Computed values

HfAl$_2$CdO$_6$ [P$\bar{6}$m2] was studied in DFT (LDA), where its density of states within about 0.2 eV of the Fermi level equals 0.096 states/eV per atom.

Within DFT-PBEsol, Sn$_8$AuCu [C222] (+1.6% biaxial strain in the (010) plane) is found to have a density of states within about 0.2 eV of the Fermi level of 0.458 states/eV per atom, an energy relative to the unstrained cell of 3.128 meV/atom and a mean in-plane stress, positive in tension of 1.440 GPa.

InSbSTe$_2$ [Cm] was studied in DFT-HSE06, where its density of states within about 0.2 eV of the Fermi level equals 0.361 states/eV per atom.

Within DFT-HSE06, AuIr$_3$Y$_4$ [P4/mmm] (+3% uniaxial strain along [100]) is found to have a density of states within about 0.2 eV of the Fermi level of 0.296 states/eV per atom.

Within SCAN, RhRuZr$_4$ [P4/mmm] is found to have a density of states within about 0.2 eV of the Fermi level of 0.739 states/eV per atom.

Within DFT-PBEsol, Fr2CuCl5 [P4/mmm] (-0.75% biaxial strain in the (001) plane) is found to have a density of states within about 0.2 eV of the Fermi level of 0.509 states/eV per atom, a spin polarisation near the Fermi level of 38.75 %, an energy relative to the unstrained cell of 0.231 meV/atom and a mean in-plane stress, positive in tension of -0.109 GPa.

Co$_2$RuTa [I4/mmm] (+1.6% biaxial strain in the (001) plane) was studied in DFT-PBEsol, where its density of states within about 0.2 eV of the Fermi level equals 0.947 states/eV per atom, its mean Fermi velocity equals 2.684 10⁵ m/s, its energy relative to the unstrained cell equals 9.319 meV/atom and its mean in-plane stress, positive in tension equals 7.141 GPa.

Fe$_2$Y$_3$B$_2$N$_3$ [I4/mmm] (spins alternating (101) planes) was studied in MS1, where its density of states within about 0.2 eV of the Fermi level equals 0.433 states/eV per atom and its largest spin moment on one atom equals 1.088 μB.

Within DFT-PBEsol, Ni$_2$Pt$_3$Co$_2$ [I4mm] (-1.2% uniaxial strain along [110]) is found to have a density of states within about 0.2 eV of the Fermi level of 1.129 states/eV per atom, a spin polarisation near the Fermi level of -58.71 %, a largest spin moment on one atom of 1.919 μB, an energy relative to the unstrained cell of 1.225 meV/atom and a uniaxial stress, positive in tension of -2.636 GPa.

SnNi$_6$Ca$_2$C [R$\bar{3}$m] (+1.2% biaxial strain in the (0001) plane) was studied in DFT-PBEsol (remark: doubtful: the average over energy may be far from the value at the Fermi level itself, and can even change the other way), where its density of states within about 0.2 eV of the Fermi level equals 0.534 states/eV per atom.

Within TASK, HgPbSeTe [P4mm] (remark: doubtful) is found to have a density of states within about 0.2 eV of the Fermi level of 0.410 states/eV per atom.

Within LAK, Ta5Ag3 [C2/m] is found to have a density of states within about 0.2 eV of the Fermi level of 0.794 states/eV per atom.

Within DFT-r2SCAN, WMoGeSi3 [P4mm] (+1.5% biaxial strain in the (001) plane) is found to have a density of states within about 0.2 eV of the Fermi level of 0.078 states/eV per atom, an energy relative to the unstrained cell of 9.102 meV/atom and a mean in-plane stress, positive in tension of 6.919 GPa.

Within DFT-PBEsol, TiHf$_3$P$_4$ [P3m1] is found to have a density of states within about 0.2 eV of the Fermi level of 0.278 states/eV per atom.

Sc$_6$C [P$\bar{3}$1m] was studied in r²SCAN+SOC, where its density of states within about 0.2 eV of the Fermi level equals 1.583 states/eV per atom.

Ag$_7$Ir [Fm$\bar{3}$m] (at 6 GPa) was studied in DFT (LDA), where its density of states within about 0.2 eV of the Fermi level equals 0.404 states/eV per atom.

Ga$_2$TeS [P4/mmm] was studied in rSCAN, where its density of states within about 0.2 eV of the Fermi level equals 0.328 states/eV per atom and its mean Fermi velocity equals 9.286 10⁵ m/s.

MnMoP2 [P63/mmc] was studied in r²SCAN-L, where its density of states within about 0.2 eV of the Fermi level equals 0.517 states/eV per atom, its spin polarisation near the Fermi level equals -15.21 % and its largest spin moment on one atom equals 2.250 μB.

Within mBEEF, PtPd$_4$Mg$_5$ [P4/mmm] (+2.25% shear strain between [100] and [001]) (remark: doubtful) is found to have a density of states within about 0.2 eV of the Fermi level of 0.234 states/eV per atom.

UNi2In [Fm-3m] (+3.6% biaxial strain in the (001) plane, other dimensions held) was studied in DFT-PBEsol, where its density of states within about 0.2 eV of the Fermi level equals 1.681 states/eV per atom, its mean Fermi velocity equals 1.683 10⁵ m/s, its energy relative to the unstrained cell equals 42.22 meV/atom and its mean in-plane stress, positive in tension equals 10.54 GPa.

Within LAK, CaPtN [P42/mmc] (on the lattice of BaPtN) is found to have a density of states within about 0.2 eV of the Fermi level of 0.321 states/eV per atom.

When unstrained GaFe3 (Fm-3m) is measured, the ordered moment is 2.5 μB (for Fe). L12 GaFe$_3$ (-1.5% uniaxial strain along [111]) was studied in LDA (VWN), where its density of states within about 0.2 eV of the Fermi level equals 0.657 states/eV per atom, its mean Fermi velocity equals 2.554 10⁵ m/s, its spin polarisation near the Fermi level equals 5.68 % and its largest spin moment on one atom equals 2.249 μB.

Sn$_2$Ir [C2/m] was studied in DFT-r2SCAN, where its density of states within about 0.2 eV of the Fermi level equals 0.398 states/eV per atom.

Al$_2$PtEu [Cmcm] was studied in DFT-PBEsol, where its density of states within about 0.2 eV of the Fermi level equals 1.673 states/eV per atom, its spin polarisation near the Fermi level equals 71.57 % and its largest spin moment on one atom equals 6.710 μB.

MoSnS$_4$ [P2/m] was studied in DFT-HSE06 (remark: doubtful: a missing or small moment may come from starting with too little spin, or none), where its density of states within about 0.2 eV of the Fermi level equals 0.294 states/eV per atom.

Within DFT (LDA), AlRu$_2$Nb [P4/mmm] (-1.5% biaxial strain in the (100) plane) is found to have a density of states within about 0.2 eV of the Fermi level of 0.319 states/eV per atom and a mean Fermi velocity of 4.341 10⁵ m/s.

Al$_5$Co [P$\bar{3}$m1] was studied in DFT-r2SCAN, where its density of states within about 0.2 eV of the Fermi level equals 0.406 states/eV per atom, its spin polarisation near the Fermi level equals -23.74 % and its largest spin moment on one atom equals 0.994 μB.

Zn$_6$IrCaBa [P3m1] was studied in r²SCAN+SOC, where its density of states within about 0.2 eV of the Fermi level equals 0.405 states/eV per atom.

Within DFT-r2SCAN, Co$_3$HfB$_2$ [P6/mmm] is found to have a density of states within about 0.2 eV of the Fermi level of 0.402 states/eV per atom.

In experiments on unstrained Fe3Ge (Pm-3m), the ordered moment is 2.2 μB (for Fe, by magnetisation measurements). Within DFT-PBEsol, Fe$_3$Ge [Fm$\bar{3}$m] (+2% biaxial strain in the (110) plane) is found to have a density of states within about 0.2 eV of the Fermi level of 0.791 states/eV per atom, a mean Fermi velocity of 2.809 10⁵ m/s, a spin polarisation near the Fermi level of -23.08 %, a largest spin moment on one atom of 2.535 μB and a mean in-plane stress, positive in tension of 7.073 GPa.

AlRu$_6$Si [P4/mmm] was studied in DFT-PBEsol, where its density of states within about 0.2 eV of the Fermi level equals 1.594 states/eV per atom.

Within DFT-r2SCAN, SnTi$_3$N [Cmcm] is found to have a density of states within about 0.2 eV of the Fermi level of 0.591 states/eV per atom, a shear modulus (Hill average) of 69.24 GPa, a Young's modulus (Hill average) of 179.6 GPa, a Poisson's ratio (Hill average) of 0.297, a longitudinal speed of sound in a polycrystal of 6.250 km/s and a transverse speed of sound in a polycrystal of 3.359 km/s.